Calculated properties

PbCaTi2O6 (space group P4/mmm) was studied in LDA, where its mean atomic volume equals 11.4 A^3/atom. Within PET-OMat-S (machine-learned potential), ordered Mg0.25Cd0.5Hg0.25Te (space group Pm, monoclinic) is found to have a lowest ω_opt(Γ) (< 0 if imaginary) of 20.81 1/cm. Within rev-vdW-DF2, CoNbSe4 (space group P-6m2, hexagonal) (-0.5% biaxial strain parallel to (0001)) is found to have a (0001) out-of-plane strain of 0.381 %. As measured, Zr3GeO8 (I-42m) has a volume of 10.91 Å³/atom (diffraction). Zr3GeO8 (space group C2/m, monoclinic) was studied in PBEsol, where its mean atomic volume equals 11.8 A^3/atom. GaAlBP3 (space group C2221, orthorhombic) (lattice parameters set to GaAlBAs3 values) was studied in HSE06@PBE, where its calculated band gap equals 2.00 eV. Within SevenNet-l3i5 (machine-learned potential), Al5P2As3 (space group R3m) is found to have a bulk modulus B0 of 75 GPa. TaSi (space group Fm-3m) was studied in r2SCAN, where its average DOS within approximately ±0.2 eV of the Fermi level equals 0.538 states/eV per atom, its mean Fermi velocity ⟨vF⟩ equals 6.933 10⁵ m/s, its polycrystalline shear modulus in the Voigt-Reuss-Hill approximation equals 79.72 GPa, its Hill Young's modulus EH equals 206.6 GPa, its C11 equals 407.7 GPa and its C12 equals 49.50 GPa. Na2V3SeO8 (space group R-3m, rhombohedral) was studied in PBE+U, where its largest local spin magnetic moment μ_spin equals 1.790 μB. Within LDA, tritin tetranitride (space group P31c, trigonal) (remark: doubtful: it includes the strain energy of another functional's geometry) is found to have an E_form of -0.05 eV/atom. PrCoB4 (space group Pbam) was studied in PBE, where its mean atomic volume equals 10.3 A^3/atom. In the lab, CaCO3 (R-3c) shows a formation enthalpy of -1206.9 kJ/mol (298 K). Within LDA, calcite calcium carbonate (space group R-3c, rhombohedral) (remark: doubtful: it includes the strain energy of another functional's geometry) is found to have an E_form of -2.51 eV/atom. La2TiMnO6 (space group P4/mmm, tetragonal) was studied in PBE, where its mean atomic volume equals 12.1 A^3/atom. Within PBEsol, Zr3Sn (space group Fm-3m, cubic) is found to have an average DOS within approximately ±0.2 eV of the Fermi level of 1.449 states/eV per atom and a mean Fermi velocity ⟨vF⟩ of 2.309 10⁵ m/s. scandium orthotantalate (space group I-4m2, tetragonal) was studied in PBE0, where its calculated band gap equals 4.94 eV. Within PBEsol, NiAs-type VS (space group P63/mmc) is found to have an average DOS within approximately ±0.2 eV of the Fermi level of 0.715 states/eV per atom and a mean Fermi velocity ⟨vF⟩ of 3.774 10⁵ m/s. GeSi2N4 (space group Pm) was studied in PBEsol, where its lattice constant a equals 7.765 Å, its cell length b equals 2.977 Å, its c lattice constant equals 7.794 Å, its density equals 3.918 g/cm^3, its average nearest-neighbor distance ⟨dNN⟩ equals 1.755 Å and its interaxial angle β in the conventional cell equals 119.6 deg.